Calculated properties

Crystal & Symmetry & System & Method & Result & measured \\
\hline
monoclinic CsRbGe₂Cl₆ & Pm & +0.8% axial strain in the [100] direction & SevenNet-0 (machine-learned potential) & volume 35.8 Å^3/atom & - \\
hexagonal Li₂Ag & P6/mmm & fixed Li₂Pd cell & GGA-PBE & electronic DOS in a window of about ±0.2 eV centered on the Fermi energy 0.334 states/eV per atom; average v_F 7.598 10⁵ m/s & - \\
tetragonal KCoF₃ & P4/mmm & +1.6% axial strain in the [110] direction & GGA-PBEsol & volume 13.1 Å^3/atom & unstrained KCoF3 (Pm-3m): volume = 13.49 Å³/atom (diffraction) \\
monoclinic SrC₂N₂Se₂ & C2/c & - & PET-OMAD-S (machine-learned potential) & formation energy from the elements -0.31 eV per atom & - \\